Calculated properties

chromium diphosphide (space group C2/m, no. 12)
functional: r²SCAN with spin–orbit coupling
remark: The undoped crystal's own electrons and holes change the coefficient by 10 μV/K or more up to 10²¹ per cm³ at 300 K, up to 10²¹ at 600 K and up to 10²¹ at 900 K, and the second set's often at heavier doping and lower temperature too. Those values hang on the overlap, and on giving electrons and holes the same relaxation time. r2SCAN can close a real gap. HSE06 gives these bands no gap
undoped electrical conductivity over relaxation time along the third principal axis at 300 K: 47 ×10¹⁸ per Ω m s
undoped electrical conductivity over relaxation time along the third principal axis at 600 K: 46 ×10¹⁸ per Ω m s
undoped electrical conductivity over relaxation time along the third principal axis at 900 K: 47 ×10¹⁸ per Ω m s

sodium nitrite (space group Imm2, no. 44)
functional: r2SCAN
maximum Pockels coefficient r_max: 3.08 pm/V
maximum electro-optic figure of merit n³r: 11.5 pm/V
maximum electro-optic figure of merit n³r/ε (ε along the field): 2.77 pm/V

Tl₂CdSnS₄ (thallium cadmium tin sulfide) (space group I-42m, no. 121)
functional: r²SCAN+rVV10
specific heat at constant volume at 298 K: 0.245 J/(g K)

MgZn₃O₄ (magnesium zinc oxide) (space group Pmn2₁, no. 31)
functional: r2SCAN
pressure dependence ∂ν_i/∂P of the highest-frequency vibration: 6.0 cm-1/GPa
−d ln ω_max/d ln V: 1.52
minimum mode Grüneisen parameter for frequencies at or above 50 cm-1: -1.6
incompressibility: 143 GPa

RhSbO4 (space group I41md)
functional: r2SCAN
remark: signs depend on the cell's orientation
Pockels coefficient r33: 5.18 pm/V
Pockels coefficient r13: 2.93 pm/V
Pockels coefficient r51: 2.92 pm/V

LaIr₂B₂ (lanthanum iridium boride) (space group Fddd, no. 70)
functional: r2SCAN
phonon cut-off frequency ν_max: 782 1/cm
average phonon frequency ⟨ω⟩: 281 1/cm
first-moment Debye temperature: 540 K
width of the largest phonon bandgap: 93 1/cm
vibrational zero-point energy: 52.3 meV atom⁻¹
specific heat at constant volume at 298 K: 0.189 J/(g K)
experimental value: Debye temperature = 274 K (ceramic, calorimetric, specific heat)

GePN₃ (space group P2₁, no. 4)
functional: r2SCAN
formation energy: -0.28 eV atom⁻¹

Ti5Ge3 (space group P63/mcm), at 600 K
functional: r2SCAN
remark: metallic, and in good metals electrons carry most of the heat; by r2SCAN, their part is 13 W/(m K) at 300 K; the lattice part leaves out scattering by electrons, so may be too high
κ_lat (a axis): 6.2 W/m·K
lattice thermal conductivity along the b axis: 6.2 W/m·K
lattice thermal conductivity along [001]: 9.8 W/m·K

HfZrON2 (space group I4mm), electrons
functional: r²SCAN with spin–orbit coupling
maximum power factor divided by relaxation time at 300 K: 10 ×10¹⁰ W/(m K² s)
maximum power factor divided by relaxation time at 600 K: 20 ×10¹⁰ W/(m K² s)
maximum power factor divided by relaxation time at 900 K: 29 ×10¹⁰ W/(m K² s)

Zn₃Se₂S (space group Cc, no. 9)
functional: r2SCAN
powder SHG coefficient: 14.8 pm/V
largest nonlinear optical coefficient d with fundamental and second harmonic polarised in the same direction: 20.3 pm/V
Miller's delta: 0.113 pm/V

CaSbF₅ (space group P2₁/c, no. 14)
functional: r2SCAN
Ca RMS displacement per axis at 298 K: 0.122 Å
Sb RMS displacement per axis at 298 K: 0.104 Å
F RMS displacement per axis at 298 K: 0.146 Å

Ti₂Pt₂InSb (titanium platinum indium antimonide) (space group I-42d, no. 122)
functional: r2SCAN
remark: signs depend on the cell's orientation
optical-phonon contribution to the Pockels tensor element r41: 0.77 pm/V
optical-phonon contribution to the Pockels tensor element r63: 0.76 pm/V

lithium hexathiohypodiphosphate (space group P-3m1, no. 164)
functional: r2SCAN
averaged LO-phonon energy E_LO: 46 meV

BaSrBi2O6 (space group P21)
functional: r2SCAN
Ba RMS displacement per axis at 0 K: 0.039 Å
Sr RMS displacement per axis at 0 K: 0.043 Å
Bi RMS displacement per axis at 0 K: 0.029 Å
O RMS displacement per axis at 0 K: 0.066 Å

Ca2MnSbO6 (space group P21/m)
functional: r²SCAN+U
average on-site harmonic force constant for calcium: 129 N/m
average on-site harmonic force constant for manganese: 266 N/m
average on-site harmonic force constant for antimony: 607 N/m
average on-site harmonic force constant for oxygen: 195 N/m

Mg₅CdO₆ (magnesium cadmium oxide) (space group C2/m, no. 12), conduction-band electrons
functional: r²SCAN with spin–orbit coupling
Seebeck coefficient at 900 K and a carrier concentration of 1e+18 cm⁻³: -500 uV/K
Seebeck coefficient at 900 K and a carrier concentration of 1e+19 cm⁻³: -304 uV/K
Seebeck coefficient at 900 K and a carrier concentration of 1e+20 cm⁻³: -130 uV/K

Ba5Ta4O15 (space group P-3m1), holes
functional: HSE06 with spin–orbit coupling
Seebeck coefficient at 300 K and a carrier concentration of 1e+18 cm⁻³: 598 uV/K
Seebeck coefficient at 300 K and a carrier concentration of 1e+19 cm⁻³: 401 uV/K
Seebeck coefficient at 300 K and a carrier concentration of 1e+20 cm⁻³: 218 uV/K
Seebeck coefficient at 300 K and a carrier concentration of 1e+21 cm⁻³: 100 uV/K

intermetallic W₃Mo (space group Immm, no. 71)
functional: r2SCAN
intraband plasma frequency Ω_p: 7.5 eV
⟨v_F²⟩^(1/2): 0.91 ×10⁶ m/s
total DOS at the Fermi level (both spins): 0.42 per eV per atom
electron-phonon interaction constant λ_el-ph: 0.29
λ_tr: 0.28
phonon energy ħω where cumulative λ_tr(ω) reaches λ_tr/2: 21 meV

CuAu-ordered Ga₂AsP (space group P-4m2, no. 115), evaluated at temperature T = 300 K
functional: r2SCAN
median phonon mean free path for heat conduction: 410 nm
median velocity of the phonons responsible for heat conduction: 2.9 km s⁻¹
median phonon lifetime (heat-carrying modes): 110 ps

MgZnGeO₄ (space group P4₁22, no. 91), evaluated at temperature T = 600 K
functional: r2SCAN
cubic force at classical thermal amplitudes (% of harmonic): 22
percentage share of four-phonon interactions in the scattering of heat-conducting phonons: 8
coherence contribution to lattice thermal conductivity in percent: 14

C₆H₈AgN₃O₂ (space group P2₁, no. 4), p-type transport
functional: r²SCAN with spin–orbit coupling
Seebeck coefficient at 600 K and a carrier concentration of 1e+18 cm⁻³: 755 uV/K
Seebeck coefficient at 600 K and a carrier concentration of 1e+19 cm⁻³: 556 uV/K
Seebeck coefficient at 600 K and a carrier concentration of 1e+20 cm⁻³: 358 uV/K
Seebeck coefficient at 600 K and a carrier concentration of 1e+21 cm⁻³: 157 uV/K

Ge₈Te₇Se (space group R3m, no. 160)
functional: r²SCAN+rVV10
remark: without LO-TO splitting
highest optical phonon frequency at Γ: 192 1/cm

AlB2-type hafnium diboride
functional: PBEsol with spin–orbit coupling
Drude plasma frequency in the a direction: 4.6 eV
plasma energy along the c axis: 4.3 eV

Ca3In2As4 (space group Pnnm), holes
functional: HSE06 with spin–orbit coupling
Seebeck coefficient at 900 K and a carrier concentration of 1e+18 cm⁻³: 499 uV/K
Seebeck coefficient at 900 K and a carrier concentration of 1e+19 cm⁻³: 331 uV/K
Seebeck coefficient at 900 K and a carrier concentration of 1e+20 cm⁻³: 168 uV/K
Seebeck coefficient at 900 K and a carrier concentration of 1e+21 cm⁻³: 76 uV/K

silver tantalate (space group R3c, no. 161)
functional: r2SCAN
average frequency weighted by the Ag partial VDOS: 85 1/cm
average frequency weighted by the Ta partial VDOS: 163 1/cm
average frequency weighted by the O partial VDOS: 399 1/cm

NaHSO4 (space group P21/c)
functional: r2SCAN
Frohlich constant for electrons: 3.25
polaron binding energy E_pol (electron): 176 meV
m*_pol (electron): 1.1 m_0
averaged LO-phonon energy E_LO: 52 meV

Ba₂Mg₂As₂O (space group C2/m, no. 12), conduction-band electrons
functional: HSE06 with spin–orbit coupling
max. power factor/τ (Seebeck magnitude ≥ 100 μV/K, T = 600 K): 8.1 ×10¹⁰ W/(m K² s)
max. power factor/τ (Seebeck magnitude ≥ 100 μV/K, T = 900 K): 17 ×10¹⁰ W/(m K² s)

Ca₃TeS₂ (space group P-3m1, no. 164), p-type transport
functional: r²SCAN with spin–orbit coupling
Seebeck coefficient at 600 K and a carrier concentration of 1e+18 cm⁻³: 534 uV/K
Seebeck coefficient at 600 K and a carrier concentration of 1e+19 cm⁻³: 337 uV/K
Seebeck coefficient at 600 K and a carrier concentration of 1e+20 cm⁻³: 150 uV/K
Seebeck coefficient at 600 K and a carrier concentration of 1e+21 cm⁻³: 46 uV/K

TlSmS₂ (thallium samarium sulfide) (space group R-3m, no. 166)
functional: r²SCAN+rVV10 and r²SCAN
Frohlich constant for electrons: 2.50
polaron binding energy E_pol (electron): 73 meV
m*_pol (electron): 1.8 m_0
hole Fröhlich coupling constant: 1.37
E_bind of the hole polaron: 40 meV
effective mass of the hole polaron: 0.44 m_0

SiO2 (space group I-42d)
functional: r2SCAN
Fröhlich polaron binding energy E_p (hole): 494 meV
electron Fröhlich polaron binding energy: 181 meV

orthorhombic zirconium(IV) nitride, p-type transport
functional: r²SCAN with spin–orbit coupling
Seebeck coefficient at 300 K and a carrier concentration of 1e+18 cm⁻³: 475 uV/K
Seebeck coefficient at 300 K and a carrier concentration of 1e+19 cm⁻³: 281 uV/K
Seebeck coefficient at 300 K and a carrier concentration of 1e+20 cm⁻³: 118 uV/K
Seebeck coefficient at 300 K and a carrier concentration of 1e+21 cm⁻³: 48 uV/K

TlHP2O7 (space group P21/c)
functional: r2SCAN
Tl RMS displacement per axis at 0 K: 0.033 Å
H RMS displacement per axis at 0 K: 0.145 Å
P RMS displacement per axis at 0 K: 0.045 Å
O RMS displacement per axis at 0 K: 0.067 Å